Calculated properties

| crystal | space group | case | measured | theory | remark | result |
|---|---|---|---|---|---|---|
| LiFeF4 | I-4 | - | - | HISS | - | min. optical phonon freq. at Γ (imag. as negative) 19.81 1/cm |
| TaAs | I4_1md | under uniaxial strain of +1% in the [001] direction | - | SOGGA11 | - | min. optical phonon freq. at Γ (imag. as negative) 114.9 1/cm |
| LiCdInSe3 | Cm | +2.4% biaxial strain in the (001) plane | - | DFT (LDA) | - | mean atomic volume 26.0 Å3/atom |
| Al2CaS4 | I422 | lattice parameters set to SrAl2S4 values | unstrained Al2CaS4 (Fddd): band gap = 4.83 eV (single crystal, 13 K, optical absorption) | DFT-r2SCAN | - | computed Eg^dir 4.189 eV |
| Pb4S3SeTe4 | P3m1 | - | - | DFT (LDA) | doubtful: it includes the strain energy of another functional's geometry | heat of formation -0.01 eV/atom |
| NaAuC2 | C2/m | - | - | PET-OMAD-S (machine-learned potential) | - | mean atomic volume 17.9 Å3/atom |
| HgCd4SeTe4 | I-4m2 | - | - | HISS | - | mean atomic volume 33.4 Å3/atom |
| ZrSSe | P2_1/m | +0.75% biaxial strain parallel to (100) | - | r2SCAN+D3(BJ) | - | min. optical phonon freq. at Γ (imag. as negative) 66.46 1/cm |